beta-SbO2, (001) surface, t_film = 14.3 Å by PBEsol → geometric slab thickness excluding atomic radii 13.63 Å
WMoSi4 (C2/m), substitutional iron impurity at the molybdenum site, Fe doping level: 25% by r²SCAN → near-Fermi-level density of states (DOS, window half-width ≈ 0.4 eV) 0.104 states/eV per atom, spin polarization near EF 21.89 %, total spin magnetic moment of the cell 1.826 μ_B, largest on-site spin moment 1.861 μ_B
MgZn4SSe4 (R3m) by vdW-DF-C09 → computed Eg 1.63 eV
NiPt (P-6m2), (11-20) surface, t_film = 8.0 Å by vdW-DF-cx → vacuum work function 5.00 eV
SnGe4STe4 (Cm), substitutional bismuth impurity at the tellurium site (site 4 of 4), 1 out of 12 by rVV10 → substitution energy 0.99 eV
Tl2WCl6 (Fm-3m) by PBEsol (remark: doubtful) → near-Fermi-level density of states (DOS, window half-width ≈ 0.4 eV) 0.759 states/eV per atom
GeSi3 (Cm) by GFN1-xTB (tight binding) → cell volume per atom 22.5 Å3/atom
TiClF (P63/mmc) by PBEsol → computed Eg 0.00 eV
PtBiSb (R3) by SevenNet-l3i5 (machine-learned potential) → Hill-averaged shear modulus GH 16.85 GPa, Hill-averaged Young's modulus 47.57 GPa, elastic stiffness c11 111.5 GPa, elastic stiffness c12 78.42 GPa, elastic stiffness c13 78.74 GPa, elastic stiffness c33 113.1 GPa
GaAlO3 (R3c), (11-20) surface, t_film = 7.3 Å by HSE06@PBE → ionization potential 8.38 eV
1T-SnSe2 by PBE+D3(BJ) → bulk elastic modulus 34 GPa
GeSi7 (Amm2), substitutional bismuth impurity at the germanium site, 1 out of 4 by SCAN (remark: doubtful: it includes the strain energy of another functional's geometry) → substitution energy 1.74 eV
AlVSe4 (I-4), neutral aluminum antisite on the vanadium site, 30-atom simulation cell, +1.2% equibiaxial strain parallel to (001) by PBE (remark: doubtful: the moment doesn't fit the electron count, so bands are partly filled on this k-mesh) → total spin magnetic moment of the cell 1.678 μ_B, largest on-site spin moment 0.227 μ_B
InGaAs2 (P3m1), (11-20) surface, t_film = 8.4 Å by PBE → computed direct gap Eg,dir 1.119 eV [measured: bulk Ga0.5In0.5As (alloy, F-43m): band gap = 0.81 eV]
PdNi2 (P-3m1), (11-20) surface, t_film = 5.2 Å by MEAM (force field) → surface formation energy 1.74 J/m²
NiAs2O4 (P42/mbc), neutral oxygen monovacancy (next to 2 As and 1 Ni), simulation box of 28 atoms by PBEsol (remark: doubtful: the moment doesn't fit the electron count, so bands are partly filled on this k-mesh) → total spin magnetic moment of the cell 7.888 μ_B, largest on-site spin moment 1.563 μ_B
GaAs, neutral gallium antisite on the arsenic site, simulation box of 32 atoms by r²SCAN → mean radial shift ⟨Δr⟩ of the defect's first neighbours (negative if inward) -0.011 Å, maximum atomic displacement in the host lattice 0.014 Å
Nb2W (Fmmm), (001) surface, 6.9 Å film by PBE → computed Eg 0.00 eV
MgZnO2 (P3m1) by PBE → computed largest energy gap near the Fermi level 1.716 eV, computed E_gap (HOMO-LUMO) 1.716 eV [measured: MgZnO2 (alloy, P63mc): band gap = 4.5 eV (film)]
KTl2Li3I3Br3 (Cm) by rev-vdW-DF2 → mh* (harmonic average over directions) 0.867 m0
Al5GaN6 (P31m) by r2SCAN+D4 → mh* (harmonic average over directions) 0.707 m0
Mn4Se3Te (Amm2) by SevenNet-0 (machine-learned potential) (remark: doubtful: it includes the strain energy of another functional's geometry) → formation energy -0.25 eV atom⁻¹
InAlAsSb (R3m), neutral indium monovacancy, simulation box of 28 atoms by PBE → near-Fermi-level density of states (DOS, window half-width ≈ 0.4 eV) 0.234 states/eV per atom
Mg2Cu3Ag (R-3m) by EAM (force field) → bulk elastic modulus 88 GPa